Simulation summary

wurtzite GaP (P63mc), -0.75% biaxial strain in the (11-20) plane by DD-RSH-CAM -> calculated E$_{g}$ (direct) 2.155 eV; vs measured: GaP (P63mc): band gap = 2.19 eV (nanostructure, film, 10 K, photoluminescence excitation)
cristobalite-type BPO$_{4}$ (I$\bar{4}$) by r2SCAN meta-GGA -> calculated E$_{g}$ (direct) 8.466 eV
Ca3AsBr3 (Pm-3m) by DD-r2SCANH -> calculated E$_{g}$ (direct) 3.301 eV
Rb$_{2}$GeF$_{4}$Br$_{2}$ (I4/mmm), (100) in-plane biaxial strain of +0.75% by r2SCAN meta-GGA -> calculated E$_{g}$ (direct) 4.581 eV